Formula  Space group  Case  experiment  Method  Remark  Calculated bandgap [eV]
γ-silicon nitride  Fd3̄m, cubic  +1.6% (001) biaxial strain  unstrained Si3N4 (Fd-3m): band gap = 4.85 eV (powder, soft X-ray emission and absorption)  GFN1-xTB (tight binding)  -  4.25
O₂SnZn  P4mm, tetragonal  -  -  PBE0@PBE  -  3.01
CdO₆ReSr₂  Fm3̄m, cubic  -  -  PBE  -  0.00
F₆HfMn  Fm3̄m, cubic  -  -  PBE  doubtful  2.90
Ga5AlAs6  P3m1  on the lattice of Ga5AlP6  -  PBE  -  0.99
Pt₅Rh₃  I4/mmm, tetragonal  -  -  r²SCAN  -  0.00
Ta₅W₃  Cmm2, orthorhombic  lattice parameters set to W₃Mo₅ values  -  LDA  -  0.00
MoNb  R3̄m, rhombohedral  lattice parameters set to WMo values  -  SCAN  -  0.00
ordered Al₀.₇₅Ga₀.₂₅P  Cm, monoclinic  uniaxial strain ε = +1.2% along [010]  -  PBE  -  1.63
Al₃BN₆Sc₂  P3m1, trigonal  lattice parameters set to Ga₂Al₃BN₆ values  -  HSE06  -  3.30
rutile germanium dioxide  -  at a pressure of 3 GPa  GeO2 (rutile, P42/mnm) at ambient pressure: optical gap = 5.35 eV (direct-allowed transition)  HSE06@PBE  -  3.59
BiGaIn₂Sb₂  Imm2, orthorhombic  -4.5% [001] uniaxial strain, lateral dimensions fixed  -  LDA  -  0.00
Mn₃NPt  R3̄m, rhombohedral  under biaxial strain of +3% in the (101̄0) plane, other dimensions fixed  -  PBEsol  -  0.00
sodium lutetium sulfide  R3̄m, rhombohedral  -  -  HSE06@PBE  -  3.41
potassium nickel trifluoride  P4/mmm, tetragonal  at a pressure of 1.5 GPa  KNiF3 (cubic perovskite, Pm-3m) at ambient pressure: band gap = 6.2 eV (approximate value)  r²SCAN  -  2.36
CaCd₂  I4/mmm, tetragonal  -  -  AM05  -  0.00
BaHf₂O₆Pb  P4/mmm, tetragonal  -  -  HSE06@PBE  doubtful: the step to a band edge, which was taken from another method's bands, may not hold here  4.89
Li₂O₆TiW  R3, rhombohedral  -  -  HSE06  -  4.21
GaNi₂Sb  Pmn2₁, orthorhombic  uniaxial strain ε = +2.4% along [001]  -  PBE  -  0.00
H₃Rh  R3̄c, rhombohedral  -  -  HSE06@PBE  -  0.21
MoSSe  P63mc  -  MoSSe (P3m1): optical gap = 1.68 eV (film, 1 layer, photoluminescence)  GW (G0W0 from PBE)  -  0.96
KYHg2Cl8  Cm  on the lattice of KYCd2Cl8  -  HSE06@PBE  -  3.09
AuC₂N₂Na  R3̄, rhombohedral  under biaxial strain of +1% in the (0001) plane, other dimensions fixed  -  HSE06@PBE  -  2.19
rock-salt gadolinium nitride  -  at a pressure of 8 GPa  GdN (Fm-3m): band gap = 0.95 eV (film, 95 nm, optical absorption)  WC  -  0.00
FLi₂  P3̄m1, trigonal  -  -  r²SCAN  -  0.00
Hf₃S₄Se₄V  P3̄m1, trigonal  -  -  PBE  -  0.00
AlAuCl₄  C2/m, monoclinic  at a pressure of 4 GPa  -  GLLB-SC  -  3.04
ordered AlP₀.₇₅As₀.₂₅  R3m, rhombohedral  +4.5% shear deformation between [11̄00] and [0001]  -  HSE03  -  1.73
P₂SrZn₂  P3̄m1, trigonal  +1.5% shear deformation between [112̄0] and [0001]  P2SrZn2 (P-3m1): optical gap = 1.7 eV (an indirect gap, at an unstated temperature, from a diffuse-reflectance Tauc plot, on a powder)  LDA  -  0.73
In2GaSe3  -  sheet, +0.5% uniaxial strain along a shortest lattice vector  -  PBEsol  -  1.59
Au₅Ga  R32, rhombohedral  +1% (112̄0) biaxial strain  -  PBEsol  -  0.00
AlAs₆Ga₃In₂  Cm, monoclinic  -  -  HSE06@PBE  -  0.91